BN (P63/mmc): theory against experiment

Pressure slope of the gap. Calculations give -196 meV/GPa with r²SCAN+rVV10. Experiment gives -36 meV/GPa (for the indirect gap, from the optical absorption edge).

Bulk modulus. Calculations give 126.5 GPa with GFN1-xTB (tight binding), 155.2 GPa with DFT-LDA, 134.6 GPa with rVV10, 130 GPa with r2SCAN meta-GGA and 30 GPa with r²SCAN+rVV10. Measurements give 36.5 GPa (hexagonal) and 27.4 GPa (hexagonal layered, AA' stacking, 300 K, high-pressure powder XRD in diamond anvil cell).

Lattice constant a. Calculations give 2.516 Å with rVV10. Measurements give 2.504 Å (hexagonal (h-BN)), 2.5 Å (hexagonal), 2.51 Å (hexagonal (B12)) and 2.504 Å (hexagonal, graphite-type).

Highest zone-center phonon (calculated without LO-TO splitting). Calculations give 1330 cm⁻¹ with rVV10, 1419 cm⁻¹ with DFT-LDA, 1376 cm⁻¹ with r²SCAN+rVV10, 1255 cm⁻¹ with GFN1-xTB (tight binding), 1348 cm⁻¹ with vdW-DF-cx and 1369 cm⁻¹ with r2SCAN meta-GGA. Experiment gives 1366 cm⁻¹ (hexagonal, AA' stacking, Raman spectroscopy), 1367 cm⁻¹ (hexagonal, AA' stacking, infrared spectroscopy) and 1370 cm⁻¹ (hexagonal, Lorentz oscillator parameters from literature infrared data).

Poisson's ratio. Calculations give 0.233 with DFT-LDA, 0.24 with GFN1-xTB (tight binding) and 0.227 with rVV10. In the lab it is 0.23 (hexagonal), 0.1 (hexagonal, ceramic, hot isostatically pressed, porosity up to 2%) and 0.2 (hexagonal (h-BN)).

C44. Calculations give 2.97 GPa with rVV10. Measurements give 2.52 GPa (hexagonal, pyrolytic).

C33. Calculations give 36.16 GPa with rVV10. Experiment gives 27.6 GPa (hexagonal layered, Brillouin scattering) and 27 GPa (hexagonal layered, inelastic x-ray scattering).

Young's modulus. Calculations give 248.2 GPa with DFT-LDA, 224 GPa with r2SCAN meta-GGA, 197.6 GPa with GFN1-xTB (tight binding) and 220.6 GPa with rVV10. Measurements give 84.83 GPa (α, ceramic, 298 K, hot-pressed, parallel to pressing direction).

Static dielectric constant. Calculations give 5 with r2SCAN meta-GGA. Measurements give 4.1 (hexagonal, ceramic), 4 (hexagonal, ceramic, at 1 MHz, hot-pressed), 4.08 (hexagonal, ceramic, 298 K, at 1 MHz) and 4.4 (hexagonal, polycrystal, 293 K, BN ceramic, at 10 kHz).

Density. Calculations give 1.9 g/cm³ with HSE06 hybrid DFT, 2.17 g/cm³ with HSE06+D3, 2.17 g/cm³ with r²SCAN+rVV10, 2.16 g/cm³ with r²SCAN+D4, 2.21 g/cm³ with r2SCAN meta-GGA and 2.248 g/cm³ with rVV10. Measurements give 2.29 g/cm³ (hexagonal, specific gravity, displacement) and 2.2 g/cm³ (hexagonal).